Calculated properties

tetragonal BaO2 (I4/mmm) | MN12-SX | calculated band gap 3.7 eV
SnSi7 (P-4m2), (001) plane strained biaxially by +0.5% | HSE06 | calculated band gap 0.8 eV
TiAs (P63/mmc), 7.5 GPa | LAK | calculated band gap 0.0 eV
In5As2Sb3 (I-4m2) | HISS+SOC | calculated band gap 0.2 eV [experiment: InAs0.4Sb0.6 (alloy, F-43m): optical gap 0.1 eV (298 K, approximate composition of gap minimum; may be raised by Moss-Burstein shift, optical absorption)]
Sb2S2Se (R-3m) | HSE06+D3 | calculated band gap 1.0 eV [experiment: Sb2S2Se (alloy, Pnma): band gap 1.42 eV (film, optical transmission)]
AlInGa2As3Sb (Amm2) | HSE06 | calculated band gap 0.3 eV
ZrVI6 (P-31m), 8 GPa | PBEsol0 (remark: not the ground state) | calculated band gap 1.6 eV
Ba2CaNbO6 (C2/m), -1.5% [100] uniaxial strain | HSE06 | calculated band gap 0.0 eV
Zn4O3S (I-42m), 4 GPa | optB88-vdW | calculated band gap 0.9 eV
In4SSe (C2/m), +1% biaxial strain in the (001) plane | r2SCAN | calculated band gap 0.0 eV
Os2O5 (C2/m) | HSE03 | calculated band gap 0.0 eV
Sr2TlInBrCl5 (P1) | vdW-DF-cx | calculated band gap 3.7 eV